- orthorhombic Al1 As2 In4 P3 in #44: HISS theoretical largest gap near E$_F$ 1.715 eV, theoretical ε(lowest unoccupied) − ε(highest occupied) 1.715 eV
- monoclinic As5 Ga7 P2 in #8: DFT-HSE06 theoretical largest gap near E$_F$ 1.655 eV, theoretical ε(lowest unoccupied) − ε(highest occupied) 1.655 eV
- Hf2SSe3, As substituting for S in a sheet, 12.5% As: DFT-HSE06 theoretical largest gap near E$_F$ 1.233 eV, theoretical ε(lowest unoccupied) − ε(highest occupied) 0.000 eV
- triclinic Cs2 Hg2 Sn1 Te4 in #2, neutral V$_{\mathrm{Hg}}$, 36-atom simulation cell: M06-SX (remark: doubtful: a reported test of magnetic order or of stability may not show what is said of it) theoretical largest gap near E$_F$ 0.764 eV
- cubic Se1 Te3 Zn4 in #215: DFT-HSE06 theoretical largest gap near E$_F$ 1.976 eV, theoretical ε(lowest unoccupied) − ε(highest occupied) 1.976 eV
- brownmillerite-type Ca$_2$Al$_2$O$_5$, Bi$_{\mathrm{Ca}}$, sublattice concentration 1/8: rSCAN theoretical largest gap near E$_F$ 2.309 eV, theoretical ε(lowest unoccupied) − ε(highest occupied) 1.101 eV
- trigonal Cd4 Mg1 O8 Zn3 in #156, neutral V$_{\mathrm{Zn}}$ (site 1 of 3), 48-atom simulation cell: r2SCAN+D3(BJ) theoretical largest gap near E$_F$ 0.217 eV, theoretical ε(lowest unoccupied) − ε(highest occupied) 0.000 eV
- Ce1 H2 O6 P2, La$_{\mathrm{Ce}}$ in a sheet, sublattice concentration 1/4: PBEsol+SOC theoretical largest gap near E$_F$ 1.364 eV, theoretical ε(lowest unoccupied) − ε(highest occupied) 0.000 eV
- fergusonite GdNbO$_4$: DFT-HSE06 theoretical largest gap near E$_F$ 5.045 eV, theoretical ε(lowest unoccupied) − ε(highest occupied) 5.045 eV, maximum atom-resolved spin moment 6.940 μB; vs experimental value: band gap 4.93 eV (monoclinic fergusonite, powder, UV-vis diffuse reflectance)
- Fr4TlF5 in I4, neutral F vacancy (5-fold site), 40-atom cell: HLE17 theoretical largest gap near E$_F$ 3.778 eV, theoretical ε(lowest unoccupied) − ε(highest occupied) 1.651 eV
- monoclinic Mg1 Se2 Zn1 in #8, neutral Mg$_{\mathrm{Zn}}$ (site 2 of 3), 24-atom simulation cell: DFT-HSE06 theoretical largest gap near E$_F$ 3.071 eV, theoretical ε(lowest unoccupied) − ε(highest occupied) 3.071 eV
- rhombohedral Ag2 Cl6 Pb1 Sn1 in #146: PBE0 theoretical largest gap near E$_F$ 4.827 eV, theoretical ε(lowest unoccupied) − ε(highest occupied) 4.827 eV
- GeSiN2O in Pc, F substituting for O (next to 1 Ge and 1 Si), 1 in 8: DFT-PBEsol theoretical largest gap near E$_F$ 1.308 eV, theoretical ε(lowest unoccupied) − ε(highest occupied) 0.267 eV
- rhombohedral Cl6 Cs1 I1 in #166, Se$_{\mathrm{Cl}}$, sublattice concentration 1/24: DD-RSH-CAM (remark: doubtful) theoretical largest gap near E$_F$ 2.451 eV
- trigonal In8 S2 Se5 Te1 in #156, P$_{\mathrm{S}}$ (site 1 of 2), sublattice concentration 1/6: HSE06+D3(BJ) theoretical largest gap near E$_F$ 0.573 eV, theoretical ε(lowest unoccupied) − ε(highest occupied) 0.139 eV
- NbVI6 in P-31m, neutral H interstitial, 24-atom cell: HSE06+D3(BJ) theoretical largest gap near E$_F$ 0.848 eV, theoretical ε(lowest unoccupied) − ε(highest occupied) 0.848 eV, net μ$_{spin}$ per cell 7 μB, maximum atom-resolved spin moment 2.667 μB
- BaSn5Te6 in C2/m: rev-vdW-DF2 theoretical largest gap near E$_F$ 0.554 eV, theoretical ε(lowest unoccupied) − ε(highest occupied) 0.554 eV
- Cu2CdSiS4 in Pmn21, Sb substituting for Si, 1 in 4: DFT-r2SCAN theoretical largest gap near E$_F$ 0.824 eV, theoretical ε(lowest unoccupied) − ε(highest occupied) 0.158 eV; vs experimental value: undoped Cu2CdSiS4 (wurtz-stannite, Pmn21): band gap 2.45 eV (300 K, indirect)
- beta-Y2Si2O7 in C2/m, Ag substituting for Y, 16.7% Ag: r2SCAN+D3(BJ)-ATM theoretical largest gap near E$_F$ 4.127 eV, theoretical ε(lowest unoccupied) − ε(highest occupied) 0.954 eV
- Hf3 Te8 Ti1, freestanding sheet: HSE12 theoretical largest gap near E$_F$ 0.222 eV, theoretical ε(lowest unoccupied) − ε(highest occupied) 0.222 eV
- cubic N12 P6 Se1 Zn4 in #217, As$_{\mathrm{N}}$, sublattice concentration 1/24: DFT (LDA) theoretical largest gap near E$_F$ 3.028 eV, theoretical ε(lowest unoccupied) − ε(highest occupied) 3.028 eV
- orthorhombic Cd3 S2 Se2 Zn1 in #35, neutral Cd$_{\mathrm{Zn}}$, 32-atom simulation cell: CAM-B3LYP theoretical largest gap near E$_F$ 4.375 eV, theoretical ε(lowest unoccupied) − ε(highest occupied) 4.375 eV
- rhombohedral Ge2 N8 Si3 Sn1 in #166, neutral Sn$_{\mathrm{Si}}$, 28-atom simulation cell: SCAN0 theoretical largest gap near E$_F$ 4.204 eV, theoretical ε(lowest unoccupied) − ε(highest occupied) 4.204 eV
- tetragonal Cd4 Te5 Zn1 in #119: DFT-HSE06 theoretical largest gap near E$_F$ 1.579 eV, theoretical ε(lowest unoccupied) − ε(highest occupied) 1.579 eV; vs experimental value: Cd4 Te5 Zn1 (alloy, F-43m): band gap 1.57 eV (300 K, optical transmission cut-on)